{"formula": "tetragonal Sn₄Y₆CdMg", "sg": "No. 123", "xc": "HSE12", "atomic volume [Å^3/atom]": 26.7}
{"formula": "orthorhombic ZrK₃NaSe₂S₂", "sg": "No. 35", "xc": "DFT-LDA", "atomic volume [Å^3/atom]": 48.3}
{"formula": "trigonal Ru₂PbS₆", "sg": "No. 162", "case": "P = 2 GPa", "xc": "DFT (PBEsol)", "atomic volume [Å^3/atom]": 17.9}
{"formula": "monoclinic Ta₂Sn₂O₇", "sg": "No. 12", "case": "biaxially strained by +1% in the (001) plane", "xc": "DFT (PBEsol)", "atomic volume [Å^3/atom]": 13.8, "measured": "unstrained Ta2Sn2O7 (Fd-3m): volume = 13.04 Å³/atom (diffraction)"}
{"formula": "Rh3NiCu2", "sg": "P4mm", "xc": "r2SCAN meta-GGA", "atomic volume [Å^3/atom]": 12.6}
{"formula": "orthorhombic Ru₂LaSi", "sg": "No. 63", "case": "P = 16 GPa", "xc": "r2SCAN meta-GGA", "atomic volume [Å^3/atom]": 17.3}
{"formula": "rhombohedral Al₄B₃N₃As₄", "sg": "No. 160", "xc": "PET-MAD-S 1.6 (machine-learned potential)", "atomic volume [Å^3/atom]": 13.7}
{"formula": "orthorhombic caesium lead bromide", "sg": "No. 63", "case": "[100] axis strained uniaxially by -1%", "xc": "PET-OMat-S (machine-learned potential)", "atomic volume [Å^3/atom]": 40.6, "measured": "unstrained CsPbBr3 (Pnma): volume = 39.66 Å³/atom (293 K, diffraction)"}
{"formula": "Y2AgCd", "sg": "P4/mmm", "xc": "mBEEF", "atomic volume [Å^3/atom]": 25.1}
{"formula": "triclinic Pb₄ZnS₄Se", "sg": "No. 1", "xc": "HSE06 hybrid DFT", "atomic volume [Å^3/atom]": 26.3}
{"formula": "SnSe2", "sg": "R-3m", "case": "+1% uniaxial strain along [11-20]", "xc": "vdW-DF-cx", "atomic volume [Å^3/atom]": 27.5, "measured": "unstrained SnSe2 (P-3m1): volume = 25.74 Å³/atom (diffraction)"}
{"formula": "rhombohedral Sn₂FeLiO₆", "sg": "No. 146", "case": "ferromagnetic alignment", "xc": "SCAN+rVV10", "atomic volume [Å^3/atom]": 10.9}
{"formula": "monoclinic LuLa₂Mg₃N₃O₃", "sg": "No. 12", "xc": "r2SCAN meta-GGA", "atomic volume [Å^3/atom]": 14.3}
{"formula": "Pt4MgGa5", "sg": "Cm", "case": "+2% uniaxial strain along [001]", "xc": "HSE06 hybrid DFT", "atomic volume [Å^3/atom]": 16.7}
{"formula": "hexagonal V₂Lu", "sg": "No. 191", "xc": "PBEsol+U", "atomic volume [Å^3/atom]": 17.2}
{"formula": "bismite (bismuth sesquioxide)", "case": "biaxially strained by +3% in the (001) plane", "xc": "SevenNet-l3i5 (machine-learned potential)", "atomic volume [Å^3/atom]": 17.9, "measured": "unstrained Bi2O3 (P21/c): volume = 16.47 Å³/atom (diffraction)"}
{"formula": "orthorhombic Co₂IrGeSi₂", "sg": "No. 38", "xc": "HSE06 hybrid DFT", "remark": "doubtful: it relaxed to a cell whose proportions differ from the given one's by over 8%", "atomic volume [Å^3/atom]": 12.2}
{"formula": "Co5Ag3", "sg": "Pmm2", "xc": "DFT (PBEsol)", "atomic volume [Å^3/atom]": 12.9}
{"formula": "monoclinic Ir₃ZrGe₄", "sg": "No. 6", "xc": "DFT (PBEsol)", "atomic volume [Å^3/atom]": 16.4}
{"formula": "C13H12N2O2", "sg": "P-1", "case": "at 3 GPa", "xc": "PET-OMat-S+D3(BJ) (machine-learned potential)", "atomic volume [Å^3/atom]": 7.9, "measured": "C13H12N2O2 (P-1) at ambient pressure: volume = 10.06 Å³/atom (298 K, diffraction)"}
{"formula": "BAl3P3As", "sg": "P3m1", "xc": "PBEsol+D3", "atomic volume [Å^3/atom]": 18.8}
{"formula": "orthorhombic PtLa₄SeS₂", "sg": "No. 74", "case": "Imma ordering, 62% unlike pairs", "xc": "DFT (PBEsol)", "atomic volume [Å^3/atom]": 25.9}
{"formula": "monoclinic CdAg₂SiS₂Se₂", "sg": "No. 5", "xc": "PET-OMat-S (machine-learned potential)", "atomic volume [Å^3/atom]": 24.5}
{"formula": "CoNi", "sg": "Pmma", "case": "at 10 GPa", "xc": "DFT-LDA", "atomic volume [Å^3/atom]": 9.7}